formula; space group; case; observed; theory; remark; result
Ga₂SeS; -; ultrathin sheet, uniaxially strained by +1% along a shortest lattice vector; -; PBE+D3(BJ); doubtful; electron affinity 3.76 eV
CoNbO4; Cmmm; at 10 GPa; -; MS2; -; density of states N(E) averaged over approximately EF ± 0.2 eV 0.097 states/eV per atom
molybdenum manganese nitride (MoMnN); Fdd2, orthorhombic; -; -; GGA-PBE; -; "theoretical density 8.256 g/cm³; mean nearest-neighbour (NN) spacing 2.051 angstrom"
Sn3N4; I-43d; -; Sn3N4 (γ, spinel, Fd-3m): density 7.42 g/cm³; GGA-PBEsol; -; "theoretical density 6.684 g/cm³; mean nearest-neighbour (NN) spacing 2.058 angstrom; lattice parameter along the a axis 7.426 angstrom; average distance from the Sn site to its 4 nearest neighbors 2.058 angstrom"
NbWGeSi3; Amm2; +3.6% biaxial strain in the (100) plane; -; PW91; -; density of states N(E) averaged over approximately EF ± 0.2 eV 0.289 states/eV per atom
lanthanum scandium oxide (LaScO₃); P6₃/mmc, hexagonal; -; LaScO3 (Pnma): band gap 6.0 eV (onset of optical conductivity); revPBE; -; computed band gap 3.36 eV
ZnHfF6; Fm-3m; -2.4% biaxial strain in the (110) plane; -; GGA-PBE; -; volume 16.4 Å^3/atom
lithium platinum osmium oxide (Li₂PtOsO₆); R-3, rhombohedral; -; -; revTPSS; doubtful: it includes the strain energy of another functional's geometry; formation energy per atom -1.09 eV per atom
Fe₃Ni₂Co₃Ga₂ intermetallic; P4mm, tetragonal; -; -; GGA-PBE; -; formation energy per atom -0.15 eV per atom
AgIn intermetallic; C2/m, monoclinic; -; -; r²SCAN; -; "density of states N(E) averaged over approximately EF ± 0.2 eV 0.295 states/eV per atom; mean carrier speed at the Fermi energy 12.50 10⁵ m/s"
platinum thallium sulfide (Pt₂TlS₃); P-3m1, trigonal; -; -; GGA-PBE; -; volume 23.4 Å^3/atom
SnSi₃CGe₃; Cm, monoclinic; -; -; PET-OMAD-S (machine-learned potential); -; formation energy per atom 0.26 eV per atom